V₃Te₄ (vanadium telluride) (space group C2/m, No. 12), spin polarisation off by r2SCAN+rVV10 → cell volume per atom 21.3 Å3/atom; vs experiment: V3Te4 (C2/m): volume 22.29 Å³/atom (diffraction)